Relaxed structures from a DFT study of interstitial K in BN (F-43m)

They can include metastable forms and reference structures, such as a clean host or a free molecule. Learned potentials proposed many of the starting structures, and made any amorphous part.

A periodic cell (B64KN64, charge -3), relaxed in r2SCAN with forces of up to 0.25 eV/Å left:
129
Lattice="-7.2194 0 7.2194 0 7.2194 7.2194 -7.2194 7.2194 0" pbc="T T T"
B -1.798 1.812 0.028
B -3.615 3.624 0.026
B -7.206 7.214 0.026
B -5.45 5.38 0.092
B -3.623 1.823 1.805
B -5.427 3.6 1.847
B -7.229 5.402 1.847
B -9.007 7.206 1.806
B -3.678 5.376 1.874
B -5.454 7.151 1.874
N -2.7 2.782 2.643
N -8.047 8.129 2.644
N -4.518 4.457 2.792
N -6.371 6.311 2.793
B -1.774 1.835 3.436
B -5.41 1.799 3.636
B -7.218 3.612 3.646
B -3.613 3.585 3.645
B -9.03 5.42 3.636
B -1.814 5.413 3.639
B -7.243 7.216 3.645
B -3.614 7.215 3.635
B -5.416 9.015 3.639
B -7.226 10.822 3.647
B -5.43 5.399 3.654
N -9.914 8.14 3.857
N -4.514 2.731 4.526
N -6.32 4.509 4.547
N -2.711 4.504 4.545
N -8.097 6.315 4.526
N -4.517 6.312 4.547
N -6.324 8.119 4.545
N -8.148 9.9 4.532
B -9.985 8.063 5.181
B -5.452 0.074 5.44
B -7.22 1.82 5.443
B -9.01 3.609 5.443
B -5.425 3.612 5.438
B -10.754 5.379 5.439
B -7.217 5.405 5.438
B -3.617 5.403 5.446
B -5.425 7.213 5.446
B -1.802 7.217 5.445
B -3.612 9.028 5.444
B -7.237 8.999 5.458
B -9.049 10.811 5.458
B -5.413 10.833 5.453
B -7.217 12.635 5.454
B -3.789 1.898 5.633
B -8.925 7.046 5.633
N -9.669 5.94 6.195
N -12.112 8.377 6.198
N -2.71 6.313 6.343
N -4.516 8.12 6.343
N -6.324 9.925 6.339
N -8.124 11.723 6.34
N -6.374 2.772 6.36
N -8.058 4.456 6.359
N -4.518 4.514 6.351
N -6.314 6.311 6.351
N -8.056 8.108 6.435
N -9.941 9.991 6.433
B -5.511 1.842 7.245
B -7.213 3.617 7.244
B -8.988 5.32 7.244
B -5.42 5.409 7.246
B -3.615 7.215 7.246
B -5.427 9.027 7.245
B -9.022 12.622 7.245
K -10.827 7.222 7.261
B -7.205 7.218 7.285
B -8.984 9.064 7.344
B -10.83 10.842 7.284
B -7.224 10.824 7.261
N -8.113 2.717 8.14
N -4.52 6.308 8.135
N -2.709 8.121 8.134
N -4.525 9.932 8.13
N -8.117 13.523 8.131
N -9.937 4.509 8.153
N -6.313 4.516 8.165
N -8.112 6.314 8.175
N -13.542 8.111 8.154
N -6.317 8.122 8.156
N -11.735 9.936 8.174
N -8.071 9.977 8.173
N -9.926 11.731 8.156
N -6.367 11.682 8.152
N -12 6.049 8.416
N -9.667 8.381 8.425
B -9.035 3.642 9.021
B -5.443 7.223 9.029
B -14.408 9.013 9.022
B -10.826 12.606 9.029
B -7.218 5.421 9.067
B -8.99 7.276 9.097
B -7.207 9.035 9.076
B -10.772 9.059 9.096
B -12.628 10.831 9.067
B -9.014 10.842 9.076
N -4.583 8.12 9.865
N -9.929 13.467 9.866
N -8.121 4.515 9.958
N -9.938 6.321 9.961
N -6.312 6.314 9.962
N -11.728 8.11 9.961
N -8.075 8.121 10.012
N -13.534 9.928 9.958
N -6.316 9.928 9.966
N -9.928 9.973 10.012
N -11.734 11.736 9.962
N -8.121 11.733 9.965
B -3.628 7.204 10.667
B -7.213 7.227 10.865
B -9.014 9.034 10.875
B -10.821 10.836 10.865
B -12.612 12.656 10.876
N -6.359 8.121 11.717
N -9.927 11.691 11.717
N -8.125 6.312 11.763
N -9.927 8.121 11.767
N -11.736 9.924 11.763
N -8.121 9.928 11.765
N -13.533 11.735 11.765
N -11.688 13.581 11.762
N -8.122 8.123 13.561
N -9.926 9.927 13.562
N -11.735 11.729 13.57
N -13.541 13.532 13.57

A periodic cell (B140KN140, charge +1), relaxed in r2SCAN with forces of up to 0.11 eV/Å left:
281
Lattice="0 -10.829 -7.2194 10.829 7.2194 0 7.2194 0 10.829" pbc="T T T"
N 0.902 -9.923 -6.322
N 2.709 -8.128 -6.314
N 9.926 -4.501 -6.326
B 9.017 -3.58 -5.45
B 3.613 -9.033 -5.406
B 1.805 -7.216 -5.417
B 5.399 -7.222 -5.43
B 7.2 -5.4 -5.441
B 10.829 -1.78 -5.443
N 6.269 -6.306 -4.562
N 8.091 -4.473 -4.563
N 9.926 -2.66 -4.567
N 2.709 -9.929 -4.51
N 0.905 -8.114 -4.522
N 4.508 -8.124 -4.515
N 2.704 -6.313 -4.519
N 4.491 -4.499 -4.53
N 6.303 -2.69 -4.532
B 7.145 -7.21 -3.685
B 8.975 -5.358 -3.695
B 10.826 -3.535 -3.688
B 1.81 -9.017 -3.615
B 3.606 -7.216 -3.616
B 1.803 -5.412 -3.613
B 5.381 -5.399 -3.639
B 3.595 -3.602 -3.617
B 7.193 -3.58 -3.64
B 9.028 -1.786 -3.639
B 10.836 0.003 -3.615
N 7.971 -6.277 -2.859
N 9.893 -4.359 -2.859
N 2.708 -8.118 -2.712
N 6.301 -8.117 -2.72
N 4.501 -6.308 -2.72
N 2.701 -4.507 -2.711
N 6.265 -4.475 -2.745
N 4.494 -2.695 -2.714
N 8.095 -2.664 -2.742
N 11.733 -2.694 -2.723
N 6.325 -0.91 -2.704
N 9.934 -0.903 -2.717
N 8.15 0.88 -2.697
N 11.734 0.904 -2.71
B 8.851 -7.101 -1.978
B 10.715 -5.241 -1.978
B 7.13 -5.359 -1.86
B 8.975 -3.526 -1.857
B 3.605 -9.024 -1.809
B 5.401 -7.212 -1.818
B 3.602 -5.407 -1.81
B 1.801 -3.608 -1.803
B 5.382 -3.584 -1.815
B 12.626 -3.611 -1.813
B 3.603 -1.806 -1.796
B 7.206 -1.79 -1.807
B 10.832 -1.798 -1.815
B 5.44 -0.041 -1.771
B 9.042 -0.011 -1.799
B 12.635 0.002 -1.807
B 7.271 1.769 -1.769
B 10.836 1.802 -1.801
N 9.436 -5.825 -1.395
N 4.506 -8.117 -0.909
N 8.136 -8.073 -0.914
N 2.704 -6.312 -0.906
N 6.298 -6.296 -0.922
N 4.499 -4.5 -0.907
N 11.688 -4.529 -0.913
N 7.971 -4.362 -0.939
N 2.701 -2.706 -0.898
N 6.269 -2.665 -0.904
N 9.915 -2.697 -0.918
N 13.528 -2.713 -0.905
N 0.898 -0.905 -0.899
N 4.506 -0.913 -0.879
N 8.126 -0.907 -0.899
N 11.733 -0.902 -0.905
N 6.341 0.877 -0.876
N 9.938 0.896 -0.896
N 8.15 2.692 -0.877
N 11.733 2.708 -0.899
N 9.93 4.512 -0.898
K 10.42 -6.811 -0.41
B 8.851 -5.242 -0.118
B 5.412 -9.016 -0.008
B 3.605 -7.214 -0.006
B 7.21 -7.201 -0.019
B 5.4 -5.4 -0.007
B 12.666 -5.441 0.015
B 3.602 -3.606 0.005
B 10.816 -3.606 -0.015
B 14.439 -3.608 -0.004
B 7.144 -3.537 -0.005
B 1.802 -1.81 0.008
B 5.396 -1.798 0.014
B 9.021 -1.801 0.001
B 12.63 -1.804 -0.005
B 3.612 -0.039 0.045
B 7.233 -0.016 0.018
B 10.835 -0.002 0.003
B 5.446 1.768 0.048
B 9.044 1.794 0.015
B 12.633 1.807 0.002
B 7.263 3.598 0.042
B 10.832 3.609 0.005
B 9.03 5.419 0
N 6.317 -8.11 0.89
N 4.506 -6.308 0.896
N 8.134 -6.303 0.852
N 2.702 -4.508 0.907
N 6.299 -4.497 0.9
N 9.915 -4.529 0.855
N 13.537 -4.519 0.904
N 4.502 -2.708 0.917
N 8.111 -2.696 0.904
N 11.724 -2.709 0.893
N 15.339 -2.703 0.895
N 2.706 -0.921 0.925
N 6.317 -0.909 0.919
N 9.929 -0.902 0.905
N 13.532 -0.899 0.896
N 4.521 0.88 0.931
N 8.133 0.892 0.914
N 11.733 0.904 0.906
N 6.334 2.692 0.922
N 9.934 2.707 0.912
N 8.137 4.516 0.917
N 11.728 4.513 0.906
N 11.902 -6.396 1.073
B 7.218 -9.014 1.796
B 5.412 -7.208 1.792
B 9.045 -7.231 1.828
B 7.218 -5.402 1.789
B 10.84 -5.439 1.831
B 5.404 -3.608 1.813
B 9.015 -3.612 1.795
B 12.628 -3.608 1.795
B 16.245 -3.602 1.798
B 3.603 -1.815 1.824
B 7.218 -1.804 1.817
B 10.826 -1.805 1.8
B 14.435 -1.798 1.794
B 1.808 -0.002 1.806
B 5.42 -0.013 1.825
B 9.028 -0.002 1.814
B 12.632 0.003 1.802
B 7.229 1.792 1.817
B 10.832 1.807 1.812
B 14.434 1.81 1.804
B 9.03 3.614 1.811
B 12.629 3.611 1.812
B 10.828 5.425 1.799
N 6.318 -9.916 2.696
N 8.127 -8.118 2.7
N 6.323 -6.308 2.689
N 9.933 -6.329 2.707
N 4.505 -4.509 2.713
N 8.122 -4.514 2.697
N 11.73 -4.517 2.7
N 15.346 -4.505 2.705
N 6.314 -2.709 2.715
N 9.923 -2.713 2.697
N 13.529 -2.703 2.693
N 4.51 -0.912 2.722
N 8.124 -0.902 2.716
N 11.727 -0.899 2.704
N 15.339 -0.892 2.693
N 6.321 0.894 2.719
N 9.928 0.911 2.719
N 13.532 0.909 2.708
N 8.117 2.708 2.702
N 11.726 2.714 2.716
N 9.919 4.53 2.702
N 13.526 4.507 2.725
N 11.732 6.328 2.697
B 7.218 -10.821 3.604
B 9.026 -9.034 3.624
B 7.219 -7.207 3.596
B 10.838 -7.235 3.628
B 5.417 -5.41 3.601
B 9.019 -5.41 3.608
B 12.64 -5.415 3.618
B 7.216 -3.609 3.609
B 10.821 -3.608 3.603
B 14.433 -3.597 3.593
B 5.414 -1.808 3.619
B 9.021 -1.808 3.608
B 12.628 -1.802 3.598
B 16.242 -1.789 3.591
B 3.608 -0.004 3.615
B 7.221 -0.001 3.618
B 10.826 0 3.61
B 14.438 0.006 3.599
B 5.409 1.8 3.61
B 9.02 1.814 3.618
B 12.63 1.809 3.612
B 10.82 3.625 3.612
B 14.436 3.608 3.619
B 12.625 5.419 3.617
N 8.123 -6.313 4.504
N 11.722 -6.32 4.501
N 6.317 -4.512 4.51
N 9.92 -4.511 4.504
N 13.525 -4.498 4.496
N 4.511 -2.712 4.521
N 8.119 -2.708 4.511
N 11.722 -2.702 4.501
N 15.335 -2.69 4.487
N 6.318 -0.903 4.519
N 9.924 -0.901 4.511
N 13.534 -0.9 4.499
N 17.15 -0.884 4.488
N 4.508 0.9 4.514
N 8.126 0.91 4.521
N 11.734 0.903 4.519
N 15.348 0.905 4.501
N 13.538 2.701 4.525
N 9.919 2.753 4.532
N 11.69 4.522 4.535
N 13.53 6.311 4.519
B 7.22 -5.413 5.412
B 10.819 -5.41 5.405
B 5.419 -3.612 5.418
B 9.018 -3.607 5.412
B 12.62 -3.598 5.4
B 7.218 -1.806 5.417
B 10.822 -1.804 5.41
B 14.438 -1.796 5.396
B 5.417 0.003 5.415
B 9.022 -0.005 5.415
B 12.646 -0.016 5.414
B 16.251 0.006 5.4
B 7.22 1.817 5.406
B 10.844 1.776 5.441
B 14.462 1.79 5.417
B 12.667 3.593 5.444
B 14.445 5.414 5.417
N 8.12 -4.511 6.314
N 6.318 -2.709 6.321
N 9.918 -2.702 6.313
N 8.121 -0.9 6.318
N 11.731 -0.904 6.316
N 15.357 -0.905 6.299
N 13.604 0.838 6.322
N 6.322 0.914 6.315
N 9.937 0.897 6.329
N 17.151 0.902 6.312
N 15.353 2.697 6.324
N 13.547 4.497 6.333
N 15.343 6.317 6.319
N 11.902 2.537 6.396
B 7.221 -3.611 7.222
B 9.019 -1.805 7.22
B 12.629 -1.802 7.217
B 7.219 0.003 7.217
B 10.84 -0.024 7.235
B 14.48 -0.035 7.222
B 9.047 1.776 7.233
B 16.259 1.795 7.226
B 14.471 3.591 7.239
B 16.249 5.415 7.222
B 12.769 1.671 7.256
B 11.351 3.086 7.742
N 8.119 -2.706 8.123
N 6.319 -0.898 8.121
N 9.924 -0.905 8.129
N 8.126 0.906 8.124
N 17.153 2.703 8.127
N 15.353 4.506 8.132
N 11.774 0.832 8.167
N 13.613 2.659 8.17
N 10.001 2.537 8.291
B 7.218 -1.805 9.026
B 9.024 -0.017 9.039
B 16.258 3.601 9.036
B 14.461 5.411 9.037
B 10.862 1.67 9.158
B 12.769 3.571 9.158
N 9.931 0.838 9.996
N 11.775 2.659 9.998
N 13.604 4.502 9.993

A periodic cell (B140KN140, charge -1), relaxed in r2SCAN with forces of up to 0.24 eV/Å left:
281
Lattice="0 -10.829 -7.2194 10.829 7.2194 0 7.2194 0 10.829" pbc="T T T"
N 0.918 -9.933 -6.318
N 2.718 -8.125 -6.322
N 9.931 -4.5 -6.304
B 3.614 -9.021 -5.406
B 1.818 -7.222 -5.42
B 5.414 -7.222 -5.411
B 7.216 -5.405 -5.402
B 9.021 -3.612 -5.415
B 10.864 -1.821 -5.427
N 2.705 -9.922 -4.501
N 0.916 -8.129 -4.518
N 4.51 -8.12 -4.503
N 2.708 -6.325 -4.512
N 6.312 -6.316 -4.503
N 4.501 -4.529 -4.512
N 8.113 -4.502 -4.5
N 6.312 -2.704 -4.496
N 9.926 -2.701 -4.514
B 1.804 -9.02 -3.605
B 3.604 -7.221 -3.604
B 7.214 -7.216 -3.603
B 1.784 -5.428 -3.601
B 5.404 -5.419 -3.602
B 9.012 -5.403 -3.599
B 3.553 -3.668 -3.6
B 7.204 -3.601 -3.599
B 10.817 -3.6 -3.599
B 9.026 -1.778 -3.63
B 10.84 0.014 -3.615
B 5.316 -1.905 -3.511
K 7.069 -0.15 -3.141
N 2.702 -8.122 -2.7
N 6.315 -8.122 -2.7
N 4.504 -6.323 -2.697
N 8.115 -6.313 -2.699
N 2.671 -4.55 -2.694
N 6.301 -4.52 -2.691
N 9.908 -4.496 -2.698
N 4.394 -2.829 -2.689
N 8.079 -2.684 -2.703
N 11.719 -2.697 -2.702
N 9.912 -0.869 -2.718
N 11.724 0.901 -2.701
N 8.431 1.213 -2.485
N 5.883 -1.335 -2.285
B 3.605 -9.024 -1.801
B 5.41 -7.223 -1.799
B 9.021 -7.217 -1.803
B 3.586 -5.436 -1.789
B 7.211 -5.416 -1.793
B 10.814 -5.399 -1.801
B 5.37 -3.665 -1.762
B 1.795 -3.613 -1.782
B 9.003 -3.592 -1.799
B 12.624 -3.6 -1.802
B 3.565 -1.841 -1.761
B 10.809 -1.788 -1.804
B 12.617 0.003 -1.798
B 9.091 0.121 -1.771
B 7.342 1.88 -1.774
B 10.832 1.865 -1.796
B 7.096 -1.922 -1.672
B 5.301 -0.116 -1.674
N 4.51 -8.126 -0.897
N 8.125 -8.124 -0.901
N 2.697 -6.33 -0.885
N 6.313 -6.325 -0.892
N 9.926 -6.316 -0.902
N 4.485 -4.551 -0.869
N 8.117 -4.521 -0.889
N 11.722 -4.504 -0.903
N 2.685 -2.723 -0.864
N 9.909 -2.697 -0.903
N 13.531 -2.707 -0.901
N 0.915 -0.894 -0.891
N 8.086 -0.905 -0.886
N 11.723 -0.902 -0.895
N 6.316 0.874 -0.888
N 11.758 2.716 -0.854
N 9.945 4.553 -0.865
N 6.289 -2.832 -0.77
N 4.394 -0.924 -0.769
N 9.985 0.921 -0.822
N 8.141 2.777 -0.826
B 5.416 -9.031 -0.002
B 3.601 -7.23 0.007
B 7.224 -7.225 0.001
B 5.406 -5.438 0.023
B 9.027 -5.418 0.001
B 12.634 -5.41 -0.006
B 3.594 -3.625 0.03
B 10.818 -3.604 -0.003
B 14.439 -3.615 -0.005
B 1.793 -1.803 0.026
B 9.002 -1.797 -0.001
B 12.624 -1.808 -0.002
B 0.011 -0.003 0.001
B 7.21 -0.005 0.01
B 10.84 0.01 0.03
B 5.427 1.792 -0.003
B 9.036 1.826 0.03
B 12.633 1.807 0.023
B 7.233 3.634 0.028
B 10.834 3.624 0.018
B 9.034 5.424 0.012
B 7.211 -3.667 0.064
B 5.377 -1.842 0.068
B 3.562 0 0.062
N 6.323 -8.129 0.901
N 4.508 -6.333 0.916
N 8.131 -6.327 0.902
N 11.742 -6.322 0.895
N 6.314 -4.555 0.945
N 2.706 -4.517 0.931
N 9.928 -4.515 0.901
N 13.536 -4.516 0.895
N 4.491 -2.729 0.948
N 8.12 -2.721 0.922
N 11.723 -2.711 0.898
N 15.343 -2.716 0.896
N 2.675 -0.896 0.945
N 6.303 -0.914 0.927
N 9.917 -0.906 0.911
N 13.53 -0.912 0.904
N 4.506 0.907 0.922
N 8.116 0.905 0.917
N 11.74 0.901 0.93
N 6.317 2.71 0.913
N 9.928 2.725 0.929
N 8.122 4.537 0.93
N 11.726 4.524 0.927
B 7.236 -9.034 1.791
B 5.42 -7.232 1.803
B 9.049 -7.228 1.79
B 7.227 -5.434 1.818
B 10.838 -5.42 1.799
B 5.413 -3.624 1.828
B 9.026 -3.614 1.811
B 12.63 -3.619 1.794
B 16.251 -3.626 1.792
B 3.594 -1.795 1.822
B 7.216 -1.811 1.815
B 10.817 -1.811 1.801
B 14.435 -1.822 1.793
B 1.796 0.001 1.827
B 5.41 0.002 1.815
B 9.012 0 1.804
B 12.626 -0.006 1.806
B 7.217 1.807 1.809
B 10.819 1.811 1.809
B 14.437 1.8 1.814
B 9.02 3.623 1.819
B 12.625 3.621 1.813
B 10.822 5.425 1.82
N 6.33 -9.944 2.686
N 8.154 -8.128 2.679
N 6.33 -6.332 2.708
N 9.943 -6.324 2.696
N 4.513 -4.515 2.717
N 8.129 -4.521 2.71
N 11.733 -4.517 2.703
N 15.344 -4.523 2.696
N 6.317 -2.712 2.716
N 9.927 -2.715 2.712
N 13.53 -2.722 2.692
N 4.508 -0.894 2.716
N 8.118 -0.905 2.715
N 11.719 -0.912 2.699
N 15.345 -0.922 2.691
N 6.315 0.905 2.716
N 9.911 0.903 2.703
N 13.529 0.899 2.702
N 8.117 2.714 2.717
N 11.713 2.719 2.703
N 9.917 4.526 2.722
N 13.524 4.539 2.704
N 11.717 6.33 2.725
B 9.042 -9.025 3.602
B 7.274 -7.23 3.567
B 10.844 -7.227 3.602
B 5.438 -5.403 3.602
B 9.041 -5.42 3.604
B 12.636 -5.42 3.606
B 7.226 -3.612 3.613
B 10.829 -3.617 3.611
B 14.438 -3.635 3.587
B 5.416 -1.795 3.611
B 9.022 -1.811 3.614
B 12.619 -1.823 3.589
B 16.26 -1.839 3.568
B 3.607 0.007 3.616
B 7.219 0 3.613
B 10.805 -0.004 3.591
B 14.425 -0.022 3.565
B 5.413 1.806 3.615
B 9.016 1.807 3.61
B 12.605 1.818 3.575
B 10.815 3.622 3.613
B 14.435 3.659 3.576
B 12.622 5.433 3.616
N 17.234 -0.947 4.413
N 13.496 2.793 4.418
N 8.15 -6.322 4.492
N 11.735 -6.324 4.508
N 6.327 -4.511 4.51
N 9.933 -4.518 4.509
N 13.532 -4.515 4.512
N 4.514 -2.683 4.497
N 8.123 -2.71 4.513
N 11.73 -2.714 4.511
N 15.341 -2.749 4.466
N 6.321 -0.897 4.514
N 9.925 -0.908 4.512
N 13.52 -0.924 4.467
N 4.511 0.906 4.518
N 8.122 0.904 4.515
N 11.691 0.902 4.467
N 15.335 0.886 4.453
N 9.92 2.713 4.513
N 11.711 4.535 4.512
N 13.529 6.329 4.514
B 14.445 -1.843 5.34
B 16.45 -0.073 5.294
B 12.6 0.005 5.339
B 14.371 2.008 5.296
B 7.25 -5.406 5.414
B 10.829 -5.425 5.413
B 5.431 -3.583 5.415
B 9.023 -3.614 5.42
B 12.627 -3.612 5.422
B 7.225 -1.806 5.422
B 10.832 -1.813 5.422
B 5.417 0 5.415
B 9.028 -0.003 5.415
B 7.221 1.804 5.416
B 10.821 1.803 5.404
B 12.615 3.648 5.399
B 14.439 5.427 5.41
N 15.464 -0.959 6.045
N 13.483 1.025 6.043
B 14.915 0.473 6.057
N 17.222 0.865 6.242
N 15.311 2.782 6.241
N 8.134 -4.511 6.319
N 6.33 -2.695 6.317
N 9.922 -2.715 6.316
N 8.132 -0.899 6.317
N 11.741 -0.905 6.33
N 6.321 0.902 6.317
N 9.934 0.9 6.315
N 11.736 2.713 6.303
N 13.53 4.529 6.306
N 15.343 6.321 6.314
B 15.914 1.473 6.906
B 9.04 -1.799 7.231
B 7.229 -0.005 7.217
B 10.845 -0.008 7.224
B 9.036 1.799 7.215
B 12.664 1.814 7.192
B 10.838 3.608 7.213
B 14.462 3.627 7.208
B 16.255 5.409 7.217
B 7.231 -3.604 7.265
N 8.166 -2.669 8.132
N 6.328 -0.904 8.118
N 9.94 -0.901 8.133
N 8.134 0.898 8.116
N 11.762 0.87 8.116
N 9.947 2.699 8.111
N 13.575 2.702 8.104
N 15.357 4.517 8.117
N 17.285 2.845 8.22
B 7.24 -1.799 9.034
B 9.038 0 9.029
B 10.856 1.793 9.019
B 12.655 3.599 9.016
B 16.312 3.622 9.027
B 14.451 5.402 9.015
N 9.933 0.905 9.931
N 11.748 2.698 9.918
N 13.542 4.513 9.926
